DFT results

Compound	Symmetry	Case	Theory	Remark	Result	experimental value
Pt₃Cs₂S₂Se₂	Fmm2, #42	-3% axial strain in the [100] direction	SevenNet-l3i5 (machine-learned potential)	-	energy relative to the unstrained cell 2.133 meV/atom; uniaxial stress, positive in tension -0.703 GPa	-
W₂NbC₃	P-62m, #189	pressure: 10 GPa	DFT (PBEsol)	-	volume 10.3 Å³ per atom	-
HgNiLaSi	Cmmm, #65	+1% biaxial strain parallel to (001)	DFT (PBE)	-	lattice constant a 4.279 Å; lattice constant b 18.02 Å; lattice constant c 4.369 Å; density 8.406 g/cm³; mean distance to the nearest neighbour 2.607 Å; shortest distance from Si to its first shell of neighbours 2.244 Å	-
SnCu₂Ni	P-6m2, #187	same cell size and shape as AgCu₂Sn	DFT (PBEsol)	-	density of states within about 0.2 eV of the Fermi level 0.666 states/eV per atom; mean Fermi velocity 5.157 10⁵ m/s	-
4H-ZnS	-	starting from P63mc structure 2	DFT (PBEsol)	-	energy relative to the P63mc (form 1) structure 0.54 meV/atom	-
TiBr₃	-	two-dimensional (2D) nanosheet, isotropic in-plane strain of +0.75%	hybrid DFT (HSE06)	-	largest spin moment on one atom 0.925 μB	-
Mg2Cd3O5	Imm2	-	DFT (r2SCAN)	-	hole mass (harmonic mean over directions) 1.613 m_e	-
EuH₂	Fm-3m, #225	-	MACE-MPA-0 (machine-learned potential)	-	formation energy -0.66 eV per atom	-
InAlS3	P63/mmc	-	DFT (PBEsol)	-	elastic constant C13 47.45 GPa; elastic constant C33 162.3 GPa; elastic constant C44 43.76 GPa	-
NbCuKN₂	P-4m2, #115	-	SevenNet-0 (machine-learned potential)	-	lowest optical phonon at the zone centre (negative if imaginary) -51.73 cm⁻¹	-
CrCuO₂	R-3m, #166	-	DFT (PBEsol)	not the ground state	volume 10.8 Å³ per atom	volume 10.91 Å³/atom (diffraction)
TaCuRbN₂	P-4m2, #115	-	DFT (PBE)	-	density 6.308 g/cm³; mean distance to the nearest neighbour 2.275 Å; lattice constant a 3.775 Å; lattice constant c 6.612 Å; mean distance from the Ta site to its 4 nearest neighbours 2.069 Å	-
rutile HfO₂	-	+3% axial strain in the [110] direction	DFT (PBE)	-	mean electronic relative permittivity 4.555; long-wavelength refractive index (mean over directions) 2.134	unstrained HfO2 (phase not stated): electronic permittivity 4 (refractive index squared), refractive index 1.95 (infrared)
TiTaSr₂O₆	Fm-3m, #225	-	DFT (PBE)	-	density of states at the Fermi level 0.212 states/eV per atom	-
NiFe₃P	Pm-3m, #221	-	DFT (PBE)	-	magnetic moment 1.43 μB per atom	-
Al₂CdS₄	I-4, #82	-	DFT-LDA	-	volume 21.4 Å³ per atom	volume 22.82 Å³/atom (diffraction)
Al₆P₅As	P3m1, #156	-	DFT (PBEsol)	-	volume 20.8 Å³ per atom	-
Ru3Nb3CN5	P4mm	-	DFT (r2SCAN)	-	volume 10.5 Å³ per atom	-
B₂NP	R3m, #160	-0.8% biaxial strain parallel to (11-20)	GFN1-xTB (tight binding)	without LO-TO splitting	highest zone-center phonon 975 cm⁻¹	-
ZrHfS₂TeSe	Pm, #6	-3.6% biaxial strain parallel to (001)	PBE+D3(BJ)	-	lattice constant a 6.177 Å; lattice constant b 3.580 Å; lattice constant c 12.63 Å; density 6.429 g/cm³; mean distance to the nearest neighbour 2.591 Å; shortest distance from S to its first shell of neighbours 2.490 Å	-
TiWN2	P4/mmm	-	revTPSS	-	calculated band gap 0.00 eV	-
SnCoEu₄	F-43m, #216	-	PBE+U	-	volume 31.8 Å³ per atom	-
PbGeO2	P4/nmm	on the lattice of SnGeO2	HSE03	-	calculated smallest direct gap 2.134 eV	-
B1 HoAs	-	-	MS2	doubtful: the cell isn't fully relaxed	density of states within about 0.2 eV of the Fermi level 2.440 states/eV per atom; mean Fermi velocity 1.280 10⁵ m/s; spin polarisation near the Fermi level -89.48 %; largest spin moment on one atom 3.632 μB	-
GaAl2N3	Immm	-	DFT (r2SCAN)	-	electron effective mass 0.39 electron masses	-
Ni₃PdGeSi₃	Pm, #6	pressure: 16 GPa	DFT (PBEsol)	-	calculated band gap 0.00 eV	-
SnHfSiGeO₈	I-4m2, #119	-	DFT (PBEsol)	-	density 6.529 g/cm³; mean distance to the nearest neighbour 1.760 Å; lattice constant a 6.612 Å; lattice constant c 6.118 Å; mean distance from the Sn site to its 8 nearest neighbours 2.195 Å	-
orthorhombic PtSi	Pnma	-3.6% biaxial strain in the (001) plane	SevenNet-l3i5 (machine-learned potential)	-	energy relative to the unstrained cell 20.13 meV/atom; mean in-plane stress, positive in tension -6.070 GPa	-
Re₃As₂S₃	P-62m, #189	-	DFT (PBE)	-	volume 16.4 Å³ per atom	-
Mg₄CuAs₃	P-6m2, #187	pressure: 2 GPa	DFT (PBEsol)	-	density of states within about 0.2 eV of the Fermi level 0.185 states/eV per atom	-
ordered AlP₀.₅As₀.₅	Pmn2₁, #31	-	DFT (PBEsol)	-	lowest optical phonon at the zone centre (negative if imaginary) 86.80 cm⁻¹	-
Co₉MoTa₂	R3m, #160	+0.8% biaxial strain parallel to (0001)	DFT (PBE)	-	density of states within about 0.4 eV of the Fermi level 0.967 states/eV per atom	-